- Ge3Si3N8 (P-6, #174): LDA calculated widest band gap in the vicinity of the Fermi level 2.826 eV, calculated E_gap (HOMO-LUMO) 2.826 eV
- HfZrGe2O8 (I-4m2, #119), antimony-for-germanium substitution (site 1 of 2), 1 of 6 replaced: HSE06 calculated widest band gap in the vicinity of the Fermi level 3.178 eV, calculated E_gap (HOMO-LUMO) 0.779 eV, net spin magnetisation per cell 0.998 Bohr magnetons, highest spin magnetic moment among all atomic sites 0.195 Bohr magnetons
- HfZr3O8 (Amm2, #38), neutral oxygen vacancy (site 4 of 6), 24 atoms/cell: HSE06@PBE calculated widest band gap in the vicinity of the Fermi level 3.794 eV, calculated E_gap (HOMO-LUMO) 1.998 eV
- PbSi4C5 (I-4, #82), neutral carbon vacancy (4-fold site), 30 atoms/cell: PBEsol (remark: doubtful: the moment doesn't fit the electron count, so bands are partly filled on this k-mesh) calculated widest band gap in the vicinity of the Fermi level 1.377 eV, calculated E_gap (HOMO-LUMO) 0.000 eV
- InAlPAs (R3m, #160), neutral interstitial oxygen atom, 28 atoms/cell: revTPSS calculated widest band gap in the vicinity of the Fermi level 0.889 eV, calculated E_gap (HOMO-LUMO) 0.889 eV
- Cu2InAlO4 (C2/m, #12), chlorine-for-oxygen substitution (next to 1 Al, 1 Cu and 2 In), Cl doping level: 6.25%: PBEsol calculated widest band gap in the vicinity of the Fermi level 0.453 eV, calculated E_gap (HOMO-LUMO) 0.000 eV
- ZrSn3S3Se5 (Pm, #6), neutral selenium self-interstitial, 24 atoms/cell: B3LYP calculated widest band gap in the vicinity of the Fermi level 1.432 eV, calculated E_gap (HOMO-LUMO) 1.432 eV
- manganese monosulfide (R-3m, #166): HSE06 calculated widest band gap in the vicinity of the Fermi level 2.604 eV, calculated E_gap (HOMO-LUMO) 2.604 eV, highest spin magnetic moment among all atomic sites 4.381 Bohr magnetons; vs measured: MnS (α, Fm-3m): ordered moment 5 μB (for Mn, low temperature, neutron diffraction)
- KLaO2 (R-3m): RPBE calculated widest band gap in the vicinity of the Fermi level 3.967 eV, calculated E_gap (HOMO-LUMO) 3.967 eV
- YScInN3 (P3m1): WC calculated widest band gap in the vicinity of the Fermi level 1.075 eV, calculated E_gap (HOMO-LUMO) 1.075 eV
- cubic trihafnium tetranitride, sulfur-for-nitrogen substitution, 1 of 16 replaced: r2SCAN calculated widest band gap in the vicinity of the Fermi level 1.417 eV, calculated E_gap (HOMO-LUMO) 0.000 eV; vs measured: undoped Hf3N4 (cubic (c-Hf3N4), I-43d): band gap 1.8 eV
- strontium tungsten oxide (I41/amd, #141), vanadium-for-tungsten substitution, V doping level: 25%: r2SCANh calculated widest band gap in the vicinity of the Fermi level 3.926 eV, calculated E_gap (HOMO-LUMO) 0.967 eV, net spin magnetisation per cell 1 Bohr magnetons, highest spin magnetic moment among all atomic sites 0.257 Bohr magnetons
- beta-TaNO (P21/c): HSE06@PBE calculated widest band gap in the vicinity of the Fermi level 3.259 eV, calculated E_gap (HOMO-LUMO) 3.259 eV; vs measured: band gap 2.5 eV (approximate value)
- Hf2GeSiO8 (I-4, #82): SCAN calculated widest band gap in the vicinity of the Fermi level 5.146 eV, calculated E_gap (HOMO-LUMO) 5.146 eV
- pyrochlore La2Ti2O7 (Fd-3m), neutral Ti vacancy, 44-atom cell: r2SCAN calculated widest band gap in the vicinity of the Fermi level 2.049 eV, calculated E_gap (HOMO-LUMO) 0.000 eV; vs measured: undoped La2Ti2O7 (monoclinic perovskite, P21): band gap 3.8 eV
- cubic perovskite strontium titanium oxide: WC calculated widest band gap in the vicinity of the Fermi level 1.788 eV, calculated E_gap (HOMO-LUMO) 1.788 eV; vs measured: band gap 3.2 eV (298 K)
- Li4H3O3Br (P21/m, #11), cobalt-for-lithium substitution (site 1 of 3), Co doping level: 12.5%: AM05 calculated widest band gap in the vicinity of the Fermi level 2.359 eV, calculated E_gap (HOMO-LUMO) 0.314 eV
- In3AlO6 (R3), neutral Al-on-In antisite (site 1 of 3), 40-atom cell: LDA calculated widest band gap in the vicinity of the Fermi level 1.919 eV, calculated E_gap (HOMO-LUMO) 1.919 eV
- phenacite-type germanium(IV) nitride, oxygen-for-nitrogen substitution (site 1 of 2), O doping level: 3.12%: PBE calculated widest band gap in the vicinity of the Fermi level 1.835 eV, calculated E_gap (HOMO-LUMO) 0.000 eV
- sillimanite (Al2SiO5) (Pnma): HSE06@PBE calculated widest band gap in the vicinity of the Fermi level 7.088 eV, calculated E_gap (HOMO-LUMO) 7.088 eV; vs measured: band gap 9.1 eV (single crystal, XPS valence edge plus core-level electron energy loss onset)
- Hf2ZrTiO8 (I-4, #82), neutral interstitial hydrogen atom, 24 atoms/cell: HSE06 (remark: doubtful) calculated widest band gap in the vicinity of the Fermi level 3.558 eV, net spin magnetisation per cell 1 Bohr magnetons, highest spin magnetic moment among all atomic sites 0.889 Bohr magnetons
- Ga5AlN6 (P31m, #157): HSE06@PBE calculated widest band gap in the vicinity of the Fermi level 3.605 eV, calculated E_gap (HOMO-LUMO) 3.605 eV
- In2AlGaO6 (R3, #146), zinc-for-indium substitution (site 2 of 2), Zn doping level: 25%: r2SCAN calculated widest band gap in the vicinity of the Fermi level 2.839 eV, calculated E_gap (HOMO-LUMO) 0.000 eV
- SnGe3Se2Te2 (Pm, #6): r2SCAN calculated widest band gap in the vicinity of the Fermi level 0.467 eV, calculated E_gap (HOMO-LUMO) 0.467 eV
- Cs2IBr (I4/mmm), under -0.8% of biaxial strain in the (001) plane: LAK calculated widest band gap in the vicinity of the Fermi level 4.854 eV, calculated E_gap (HOMO-LUMO) 4.854 eV
- Sr6AlGaN6 (P-6, #174): r2SCAN calculated widest band gap in the vicinity of the Fermi level 0.854 eV, calculated E_gap (HOMO-LUMO) 0.854 eV
- CuGaSTe (R3m, #160), neutral copper-on-gallium antisite defect, 28 atoms/cell: PBEsol calculated widest band gap in the vicinity of the Fermi level 0.391 eV, calculated E_gap (HOMO-LUMO) 0.000 eV
- Zn6S5Se (P3m1, #156): HSE06@PBE calculated widest band gap in the vicinity of the Fermi level 2.504 eV, calculated E_gap (HOMO-LUMO) 2.504 eV
- GaAl5N6 (Cm, #8), neutral nitrogen vacancy (site 4 of 6), 24 atoms/cell: SCAN calculated widest band gap in the vicinity of the Fermi level 1.936 eV, calculated E_gap (HOMO-LUMO) 0.000 eV
- magnesium metagermanate (R32, #155): HSE06@PBE calculated widest band gap in the vicinity of the Fermi level 4.776 eV, calculated E_gap (HOMO-LUMO) 4.776 eV; vs measured: MgGeO3 (Pbca): optical gap 5.68 eV (polycrystal, 295 K, diffuse reflectance)
- w-aluminium nitride, neutral interstitial lithium atom, 48 atoms/cell: LDA calculated widest band gap in the vicinity of the Fermi level 4.162 eV, calculated E_gap (HOMO-LUMO) 0.000 eV; vs measured: undoped AlN (P63mc): band gap 6.19 eV (7 K)
- ZrSn2GeO8 (I-4), neutral O vacancy (next to 2 Sn and 1 Zr), 24-atom cell: HSE06@PBE calculated widest band gap in the vicinity of the Fermi level 2.327 eV, calculated E_gap (HOMO-LUMO) 2.327 eV